Calculated properties

SnGe5 (Cm), at 0.5 GPa | r2SCAN meta-GGA | cell length a: 15.29 angstrom | unit-cell edge length b: 4.091 angstrom | lattice parameter c: 9.794 angstrom | volumetric mass density: 5.434 g cm⁻³ | average nearest-neighbor distance: 2.482 angstrom | shortest Ge nearest-neighbour distance: 2.428 angstrom
monoclinic Ca2GeS4 (No. 11), uniaxial [001] strain of +2.4% | HSE06 hybrid DFT | cell length a: 6.528 angstrom | unit-cell edge length b: 6.656 angstrom | lattice parameter c: 7.924 angstrom | volumetric mass density: 2.849 g cm⁻³ | average nearest-neighbor distance: 2.384 angstrom | shortest Ca nearest-neighbour distance: 2.826 angstrom [expt.: unstrained Ca2GeS4 (orthorhombic, Pnma): density = 2.66 g/cm³ (calculated from X-ray cell)]
tetragonal Ca (No. 139) | DFT (PBEsol) | cell length a: 4.426 angstrom | lattice parameter c: 4.125 angstrom | volumetric mass density: 1.647 g cm⁻³ | average nearest-neighbor distance: 3.748 angstrom [expt.: Ca (fcc, Fm-3m): density = 1.53 g/cm³ (293 K)]
rhombohedral InGa4N2As3 (No. 160), uniaxial [11-20] strain of -1.2% | DFT (PBEsol) | cell length a: 3.729 angstrom | lattice parameter c: 47.07 angstrom | volumetric mass density: 5.732 g cm⁻³ | average nearest-neighbor distance: 2.210 angstrom | shortest Ga nearest-neighbour distance: 1.931 angstrom | longest center-to-vertex distance in the Ga coordination polyhedron: 2.464 angstrom
MoGeO4 (I41md) | r2SCAN meta-GGA | cell length a: 6.400 angstrom | lattice parameter c: 6.112 angstrom | volumetric mass density: 6.171 g cm⁻³ | average nearest-neighbor distance: 1.913 angstrom
orthorhombic Cs4TlBi3 (No. 25) | r2SCAN meta-GGA | cell length a: 4.854 angstrom | unit-cell edge length b: 6.071 angstrom | lattice parameter c: 14.15 angstrom | volumetric mass density: 5.428 g cm⁻³ | average nearest-neighbor distance: 3.541 angstrom
monoclinic MgZn2 (No. 15), biaxial ε∥ = +1%, (001) plane | r2SCAN meta-GGA | cell length a: 8.560 angstrom | unit-cell edge length b: 4.791 angstrom | lattice parameter c: 5.753 angstrom | volumetric mass density: 5.214 g cm⁻³ | average nearest-neighbor distance: 2.727 angstrom | shortest Zn nearest-neighbour distance: 2.689 angstrom [expt.: unstrained MgZn2 (η', distorted Ni2In (B8_2) type, P21/m): density = 4.34 g/cm³ (density from lattice constants, precipitate in Al-Zn-Mg alloy, electron diffraction)]
tetragonal BaCuPS4 (No. 82), biaxial ε∥ = +3%, (001) plane | HSE06 hybrid DFT | cell length a: 7.008 angstrom | lattice parameter c: 7.634 angstrom | volumetric mass density: 3.190 g cm⁻³ | average nearest-neighbor distance: 2.252 angstrom | shortest S nearest-neighbour distance: 2.053 angstrom | longest center-to-vertex distance in the S coordination polyhedron: 2.341 angstrom
orthorhombic SrAuSn2 (No. 63) | r2SCAN meta-GGA | cell length a: 4.708 angstrom | unit-cell edge length b: 20.30 angstrom | lattice parameter c: 4.636 angstrom | volumetric mass density: 7.827 g cm⁻³ | average nearest-neighbor distance: 2.930 angstrom
cubic V4SiSe8 (No. 216) | r2SCAN meta-GGA | cell length a: 10.30 angstrom | volumetric mass density: 5.243 g cm⁻³ | average nearest-neighbor distance: 2.418 angstrom
monoclinic NbSn2Se2S4 (No. 12), biaxial ε∥ = +1.5%, (001) plane | r2SCAN+D3(BJ) | cell length a: 13.82 angstrom | unit-cell edge length b: 3.651 angstrom | lattice parameter c: 8.802 angstrom | volumetric mass density: 4.748 g cm⁻³ | average nearest-neighbor distance: 2.549 angstrom | shortest S nearest-neighbour distance: 2.518 angstrom
tetragonal Ru4FeAl3 (No. 123) | DFT (PBEsol) | cell length a: 4.176 angstrom | lattice parameter c: 5.939 angstrom | volumetric mass density: 8.675 g cm⁻³ | average nearest-neighbor distance: 2.554 angstrom
chalcopyrite AgAlSe2 (No. 122), biaxial ε∥ = -0.5%, (001) plane | HSE06 hybrid DFT | cell length a: 5.977 angstrom | lattice parameter c: 11.05 angstrom | volumetric mass density: 4.928 g cm⁻³ | average nearest-neighbor distance: 2.463 angstrom | shortest Ag nearest-neighbour distance: 2.667 angstrom | longest center-to-vertex distance in the Ag coordination polyhedron: 2.667 angstrom [expt.: unstrained AgAlSe2 (I-42d): a = 5.968 Å; unstrained AgAlSe2 (chalcopyrite, I-42d): density = 5.07 g/cm³ (X-ray)]
monoclinic C4H7BrINS2 (No. 9) | HSE06 hybrid DFT | cell length a: 16.78 angstrom | unit-cell edge length b: 6.017 angstrom | lattice parameter c: 13.36 angstrom | volumetric mass density: 2.088 g cm⁻³ | average nearest-neighbor distance: 1.392 angstrom | lattice parameter β (conventional cell): 126.7 degrees [expt.: a = 15.687, b = 5.807, c = 12.675 Å (293 K, X-ray diffraction, on the paper's own axes)]
monoclinic CrPt3Te8 (No. 12) | rev-vdW-DF2 | cell length a: 10.80 angstrom | unit-cell edge length b: 8.074 angstrom | lattice parameter c: 8.825 angstrom | volumetric mass density: 9.041 g cm⁻³ | average nearest-neighbor distance: 2.705 angstrom | lattice parameter β (conventional cell): 127.7 degrees
orthorhombic WTi2IrO8 (No. 35), uniaxial [001] strain of -1.5% | r2SCAN meta-GGA | cell length a: 6.660 angstrom | unit-cell edge length b: 6.692 angstrom | lattice parameter c: 5.800 angstrom | volumetric mass density: 7.706 g cm⁻³ | average nearest-neighbor distance: 1.941 angstrom | shortest Ti nearest-neighbour distance: 1.884 angstrom
Co5Ga6 (Immm) | r2SCAN meta-GGA | cell length a: 4.016 angstrom | unit-cell edge length b: 5.576 angstrom | lattice parameter c: 12.04 angstrom | volumetric mass density: 8.787 g cm⁻³ | average nearest-neighbor distance: 2.431 angstrom | shortest Ga nearest-neighbour distance: 2.420 angstrom
Nb8Co4SnSb3 (Cm) | r2SCAN meta-GGA | cell length a: 10.79 angstrom | unit-cell edge length b: 7.381 angstrom | lattice parameter c: 7.837 angstrom | volumetric mass density: 8.641 g cm⁻³ | average nearest-neighbor distance: 2.537 angstrom | lattice parameter β (conventional cell): 115.8 degrees
orthorhombic ZrMo3S8 (No. 44) | r2SCAN+D3(BJ) | cell length a: 3.253 angstrom | unit-cell edge length b: 24.43 angstrom | lattice parameter c: 5.677 angstrom | volumetric mass density: 4.679 g cm⁻³ | average nearest-neighbor distance: 2.425 angstrom | shortest S nearest-neighbour distance: 2.410 angstrom
tetragonal IrRh2Pt12 (No. 87) | r2SCAN meta-GGA | cell length a: 6.204 angstrom | lattice parameter c: 11.74 angstrom | volumetric mass density: 20.14 g cm⁻³ | average nearest-neighbor distance: 2.757 angstrom | shortest Pt nearest-neighbour distance: 2.756 angstrom | longest center-to-vertex distance in the Pt coordination polyhedron: 2.820 angstrom
tetragonal Ca3Ag2Ga (No. 123) | r2SCAN meta-GGA | cell length a: 3.616 angstrom | lattice parameter c: 11.37 angstrom | volumetric mass density: 4.534 g cm⁻³ | average nearest-neighbor distance: 3.178 angstrom | shortest Ag nearest-neighbour distance: 3.185 angstrom | longest center-to-vertex distance in the Ag coordination polyhedron: 3.191 angstrom
Hf4ZrRh (P4/mmm), -0.5% uniaxial strain along [001] | r2SCAN meta-GGA | cell length a: 3.228 angstrom | lattice parameter c: 11.87 angstrom | volumetric mass density: 12.19 g cm⁻³ | average nearest-neighbor distance: 2.960 angstrom | shortest Rh nearest-neighbour distance: 2.806 angstrom | longest center-to-vertex distance in the Rh coordination polyhedron: 2.806 angstrom
tetragonal U2OsC2 (No. 139) | DFT (PBEsol) | cell length a: 3.412 angstrom | lattice parameter c: 12.35 angstrom | volumetric mass density: 15.94 g cm⁻³ | average nearest-neighbor distance: 2.180 angstrom | shortest C nearest-neighbour distance: 2.121 angstrom | longest center-to-vertex distance in the C coordination polyhedron: 2.436 angstrom [expt.: a = 3.46, c = 12.58 Å (filled MoSi2 type)]
trigonal In2Al2STe3 (No. 156), biaxial ε∥ = -1%, (0001) plane | HSE06+D3 | cell length a: 4.044 angstrom | lattice parameter c: 17.60 angstrom | volumetric mass density: 4.654 g cm⁻³ | average nearest-neighbor distance: 2.640 angstrom | shortest S nearest-neighbour distance: 2.562 angstrom | longest center-to-vertex distance in the S coordination polyhedron: 2.562 angstrom